First-principles data

vdW-DF3-opt1 predicts that KIF₂ (P6₃/mmc) (remark: without LO-TO splitting) has a maximum zone-center phonon frequency (no LO-TO splitting) of 467 1/cm.

PBEsol gives Na₂MgSiTe₄ (I4̄) (remark: without LO-TO splitting) a maximum zone-center phonon frequency (no LO-TO splitting) of 355 1/cm.

r2SCAN gives Pb₄SSeTe₂ (R3m) (remark: without LO-TO splitting) a maximum zone-center phonon frequency (no LO-TO splitting) of 251 1/cm.

vdW-DF-C09 gives NaYSeTe (R3m) (remark: without LO-TO splitting) a maximum zone-center phonon frequency (no LO-TO splitting) of 208 1/cm.

vdW-DF3-opt2 gives L12 TiAl3 (Pm-3m) (remark: without LO-TO splitting) a maximum zone-center phonon frequency (no LO-TO splitting) of 347 1/cm.

Experiment gives unstrained PbS (Fm-3m) a highest zone-centre phonon of 65 cm⁻¹ (at 300 K). rVV10 gives galena (PbS) (Fm3̄m) (shear strain of +4.5% between the [110] and [001] directions) (remark: without LO-TO splitting) a maximum zone-center phonon frequency (no LO-TO splitting) of 74 1/cm.

PBEsol predicts that Ta₈NiSi₃ (P422) (remark: without LO-TO splitting) has a maximum zone-center phonon frequency (no LO-TO splitting) of 450 1/cm.

r2SCAN predicts that Ga₄PSb₃ (Cm) (-0.8% equibiaxial strain in (001)) (remark: without LO-TO splitting) has a maximum zone-center phonon frequency (no LO-TO splitting) of 325 1/cm.

PET-MAD-S 1.6 (machine-learned potential) predicts that Cs₂AuBr (Cmcm) (remark: without LO-TO splitting) has a maximum zone-center phonon frequency (no LO-TO splitting) of 93 1/cm.

r2SCAN predicts that Sr₃Al₂O₆ (I4/mmm) (-0.8% equibiaxial strain in (001)) (remark: without LO-TO splitting) has a maximum zone-center phonon frequency (no LO-TO splitting) of 734 1/cm.

In the lab, InSb (zinc blende, F-43m) shows a highest zone-centre phonon of 180 cm⁻¹ (Raman spectroscopy). PBEsol predicts that wurtzite InSb (remark: without LO-TO splitting) has a maximum zone-center phonon frequency (no LO-TO splitting) of 175 1/cm.

r2SCAN gives LaBiO3 (R-3) (remark: without LO-TO splitting) a maximum zone-center phonon frequency (no LO-TO splitting) of 566 1/cm.

r2SCAN predicts that AgCuIn (I4mm) (-4.5% biaxial strain parallel to (100), zero out-of-plane strain) (remark: without LO-TO splitting) has a maximum zone-center phonon frequency (no LO-TO splitting) of 188 1/cm.

PBEsol gives KNa2Au3SbP (R3m) (-1.6% biaxial strain in the (0001) plane) (remark: without LO-TO splitting) a maximum zone-center phonon frequency (no LO-TO splitting) of 327 1/cm.

PBEsol predicts that Zn6PbS6Se (R3m) (on the lattice of Zn6HgS6Se) (remark: without LO-TO splitting) has a maximum zone-center phonon frequency (no LO-TO splitting) of 370 1/cm.

PBEsol gives Ni₅Ge (C2/m) (remark: without LO-TO splitting) a maximum zone-center phonon frequency (no LO-TO splitting) of 298 1/cm.